DFT results

AlN8Sc6Y [C2/m], neutral nitrogen vacancy defect (VN) (next to 5 Sc and 1 Y), 32-atom supercell, elemental reference states by SevenNet-l3i5 (machine-learned potential) => ΔEf 3.4 eV
S2W, substitutional vanadium impurity at the tungsten site in a sheet, +0.5% in-plane biaxial strain, 14.3% V doping by HSE (remark: doubtful) => E_vac − E_CBM 5.7 eV
B6La [Pm-3m], (110) face, slab thickness = 11.7 Å by GGA-PBEsol => ⟨dNN⟩ 1.857 Å, distance between the top and bottom atomic planes of the slab 10.49 Å, shortest interatomic distance 1.647 Å
RbScO2 [R-3m], (11-20) surface, 4.8 Å film by LDA => ⟨dNN⟩ 2.217 Å, distance between the top and bottom atomic planes of the slab 3.962 Å, shortest interatomic distance 1.966 Å
Mg3Sn, thin (0001)-oriented layer, thickness: approx. 10 Å by GGA-PBE => electron work function 3.3 eV
AlAuGa [F-43m], (110) face, slab thickness = 4.3 Å by WC (remark: doubtful: it includes the strain energy of another functional's geometry) => surface energy 1.0 J/m2
ordered Sc0.75Al0.25N [Pm-3m] by PET-OMAD-S (machine-learned potential) => elastic Debye temperature θD 935.1 K
TiCr2Si6 [C222], (001) surface, 12.7 Å film by GGA-PBE (remark: doubtful) => mean density of states in a window of roughly ±0.2 eV centred on EF 0.606 states/eV per atom
orthorhombic GeS [Pnma], sheet, 2 layers by HSE06@PBE => ionization potential (IP) 5.2 eV; vs experiment: GeS (orthorhombic (GeS-type, Pnma)): ionisation energy 5.7 eV (photoemission)
NiO6P2 [P-31m], (11-20) face, slab thickness = 9.0 Å by LDA+U (remark: not the ground state) => largest atomic spin magnetic moment 1.734 μ_B
r-BN [R3m], sheet, 3 layers by LDA (remark: doubtful) => E_vac − E_CBM 1.8 eV; vs experiment: BN (cubic, F-43m): electron affinity -0.3 eV
chalcopyrite CuGaSe2 [I-42d] by GGA-PBE (remark: doubtful: it includes the strain energy of another functional's geometry) => enthalpy of formation -0.5 eV per atom; vs experiment: formation enthalpy -316.6 kJ/mol, or -0.8203 eV/atom
FeMo2 [P-3m1], (11-20) face, slab thickness = 4.3 Å by PW91 => electron work function 4.3 eV
CGe2Si [P3m1] by GGA-PBEsol => mean atomic volume 16 Å³ per atom
Ge2S3Se3Sn [P31m], two-dimensional crystal, 2-layer slab by HSE06@PBE => calculated minimum direct band gap 1.284 eV
ordered Hf0.5Ti0.5C [P4/mmm], (110) face, slab thickness = 6.7 Å by GGA-PBE => mean density of states in a window of roughly ±0.2 eV centred on EF 0.232 states/eV per atom